## intermetallic NiAl [R-3m, no. 166]
PET-OMat-S (machine-learned potential) results
volume: 12.6 Å³/atom
measured: NiAl (Pm-3m): volume = 11.96 Å³/atom (diffraction)

## beryllium zinc oxide (Be5ZnO6) [Cm, no. 8], neutral Be vacancy (V_Be) (site 5 of 5), 36-atom cell, chemical potentials of the pure elements
MACE-MPA-0 (machine-learned potential) results
defect formation energy: 7.06 eV

## yttrium scandium indium nitride (Y2ScInN4) [I4/mmm, no. 139], (100) facet, 9.5 Å thick film
DFT-PBE results
ionization energy: 3.43 eV

## oP10-FeB4(010) surface, 10.5 Å thick film
DFT (LDA) results
remark: doubtful
work function: 5.96 eV

## Zr3CN [R3c], neutral N vacancy, 30-atom cell, from the pure elements
DFT-PBE results
defect formation energy: 3.45 eV

## tin silicide (SnSi3) [R3m, no. 160], P replacing Si (P_Si) (next to 4 Si), substitution level 1/21
DFT-PBE results
substitution energy: 0.53 eV

## KNi2Se2 [I4/mmm], (100) surface, 3.9 Å film
MACE-MPA-0 (machine-learned potential) results
surface energy: 0.20 J/m2

## Ag4B3C [P-6m2, no. 187]
LAK results
remark: doubtful: it includes the strain energy of another functional's geometry
energy of mixing from AgB and AgC in the P63/mmc structure: -27.21 meV/atom

## In2GaAl2As5 [Cm]
DFT-PBEsol results
lattice constant a: 13.69 Å
lattice constant b: 4.130 Å
lattice constant c: 10.10 Å
density: 4.865 g/cm³
mean distance to the nearest neighbour: 2.489 Å
β of the conventional cell: 119.5 °

## lonsdaleite (C), (0001) facet, 12.5 Å slab, dangling bonds saturated with H
DFT-PBEsol results
ionization energy: 3.17 eV

## Al3NP2(11-20) surface [P3m1, no. 156], 7.2 Å thick film
PBE+D3(BJ) results
ionization energy: 5.69 eV

## Si2CGe [Pmn21], (100) surface, 5.1 Å film
DFT-PBEsol results
work function: 4.86 eV

## CaAg [Cmcm], (100) surface, 4.1 Å film
r2SCAN+rVV10 results
remark: doubtful: it includes the strain energy of another functional's geometry
surface energy: 0.79 J/m2

## gallium aluminum arsenide (GaAl2As3) [P3m1, no. 156], Si replacing Ga (Si_Ga) (site 2 of 2), substitution level 1/8
DFT-PBE results
substitution energy: 1.29 eV

## titanium molybdenum nitride (TiMoN2) [P-3m1, no. 164], (10-10) facet, 9.8 Å thick film
DFT (LDA) results
density of states within about 0.2 eV of the Fermi level: 0.446 states/eV per atom

## V2AlC MAX phase, B replacing C (B_C), substitution level 1/8
DFT (LDA) results
density of states within about 0.4 eV of the Fermi level: 0.544 states/eV per atom

## scandium gallium nitride (ScGaN2) [R-3m, no. 166], C replacing N (C_N), substitution level 1/14
SevenNet-l3i5 (machine-learned potential) results
substitution energy: 2.32 eV

## wurtzite AlP(10-10) surface [P63mc, no. 186], 16.7 Å thick film
DFT-PBEsol results
electron affinity: 3.97 eV

## hcp Ag(10-10) surface [P63/mmc, no. 194], 12.4 Å thick film
revPBE results
surface energy: 0.78 J/m2
measured: Ag (Fm-3m): mean surface energy = 1.14 J/m² (crystal-vapour)

## intermetallic Pd2Ni5(100) surface [C2/m, no. 12], 4.0 Å thick film
DFT-PBEsol results
net moment: 0.63 μB/atom

## CoF2 [P42/mnm], neutral F interstitial, 24-atom cell
RPBE results
net spin moment of the cell: 25 μB
largest spin moment on one atom: 2.727 μB

## gallium aluminum arsenide (GaAlAs2) [P1, no. 1], Zn replacing Ga (Zn_Ga) (site 2 of 2), substitution level 1/8
DFT-r2SCAN results
lattice constant a: 4.014 Å
lattice constant b: 6.927 Å
lattice constant c: 6.947 Å
mean distance from the doped site to its 4 nearest neighbours: 2.445 Å
change in volume per atom: -0.143 %

## ZrPtS2Se2 [Pm], sheet, 2 layers
r2SCAN+D3(BJ) results
mean distance to the nearest neighbour: 2.478 Å
height between the outermost atoms: 9.026 Å
mean spacing of the layers: 5.898 Å

## hexagonal La2O3 [P-3m1], As substituting for O (6-fold site), 1 in 18
PBE+D3 results
net spin moment of the cell: 1 μB
largest spin moment on one atom: 0.314 μB

## WSSe [P-3m1, no. 164], 2D slab, 5 ML
PET-MAD-S 1.6+D3(BJ) (machine-learned potential) results
cleavage energy: 0.48 J/m2

## HfSeS, 2D slab
DFT-PBE results
ionization energy: 5.80 eV

## intermetallic Au4Al [R-3m, no. 166], Ga replacing Al (Ga_Al), substitution level 1/7
DFT-PBEsol results
density of states within about 0.4 eV of the Fermi level: 0.314 states/eV per atom

## PtNiGe [Pmmn]
DFT-PBEsol results
volume: 13.7 Å³/atom

## Ge2PBr [Pmn21]
rev-vdW-DF2 results
computed smallest direct gap: 1.152 eV

## intermetallic CoCu2 [I4/mmm, no. 139]
SevenNet-l3i5 (machine-learned potential) results
elastic constant C44: 88.49 GPa

## cobalt tungsten phosphide (CoWP) [Pnma, no. 62]
DFT-PBE results
energy of formation: -0.45 eV/atom

## niobium molybdenum sulfide (NbMoS4) [P-6m2, no. 187], neutral antisite Nb on the Mo sublattice (Nb_Mo), periodic cell with 24 atoms
GFN1-xTB (tight binding) results
density of states within about 0.4 eV of the Fermi level: 0.696 states/eV per atom